| Crystal | Space group | Case | Method | Volume per atom [Å³/atom] | measured |
|---|---|---|---|---|---|
| IrWO6 | P4/mmm | (100) in-plane biaxial strain of +1% | PBE | 13.8 | - |
| H2SeO3 | P1 | at 4 GPa | PBEsol+D3(BJ) | 8.8 | - |
| CrRbCsO3 | Cmce | - | PBE+U | 21.5 | - |
| C14 ZrFe2 | P63/mmc | at 4.5 GPa | r2SCAN | 14.5 | ZrFe2 (Fd-3m) at ambient pressure: volume = 14.83 Å³/atom (diffraction) |
| BiHg2Cl | R3m | under 1.5 GPa | PBE | 35.1 | - |
| Ga2BiLaO6 | P4/mmm | under 9 GPa | PBE | 11.4 | - |
| Cu10ScSr | P6/mmm | - | PET-OMat-S (machine-learned potential) | 15.0 | - |
| platinum silicide | P2_13 | - | PBE | 15.2 | PtSi (Pnma): volume = 14.79 Å³/atom (diffraction) |
| Pb2SeTe | R-3m | +0.5% biaxial strain in the (0001) plane | PET-OMat-S (machine-learned potential) | 32.7 | - |
| orthorhombic tridymite (silica) | C222_1 | uniaxial strain ε = +1.6% along [100] | BKS (force field) | 15.1 | unstrained SiO2 (C2221): volume = 15.08 Å³/atom (diffraction) |
| PbVNAs | P3m1 | - | LDA | 17.7 | - |
| NbTiHfN3 | P-3m1 | - | PET-OMAD-S (machine-learned potential) | 10.4 | - |
| trigonal GST-147 | - | (0001) in-plane biaxial strain of +1% | LDA | 30.6 | - |
| GaB3As2Sb2 | P3m1 | uniaxial strain ε = +0.8% along [0001] | PBEsol | 18.0 | - |
| Sn2Cu5Ag | Pm | uniaxial strain ε = +1.6% along [001] | PBE | 15.6 | - |
| diphosphorus triselenide | P2_1/c | uniaxial strain ε = +2.4% along [100] | PBE+D3(BJ) | 24.8 | - |
| rock-salt yttrium monosulfide | - | - | PW91 | 21.2 | volume = 20.65 Å³/atom (diffraction) |
| Ir2Pt2SiGe3 | Pm | - | PBEsol | 15.5 | - |
| ZnMgSe2 | P3m1 | (0001) in-plane biaxial strain of -0.8% | vdW-DF-cx | 25.0 | - |
| lithium niobate | C2/m | - | PBE | 12.6 | LiNbO3 (R3c): volume = 10.62 Å³/atom (293 K, diffraction) |
| tetradymite-type Sb2SeTe2 | R-3m | uniaxial strain ε = -1.5% along [11-20] | PET-MAD-S 1.6+D3(BJ) (machine-learned potential) | 30.9 | unstrained Sb2SeTe2 (R-3m): volume = 30.32 Å³/atom (302 K, diffraction) |
| BP | Fmm2 | - | rev-vdW-DF2 | 16.4 | BP (F-43m): volume = 11.77 Å³/atom (diffraction) |
| 2H-SiGe | - | uniaxial strain ε = -1.2% along [0001] | PBE | 21.9 | - |
| AgK5Te3 | P-62m | - | PET-OMat-S (machine-learned potential) | 45.0 | - |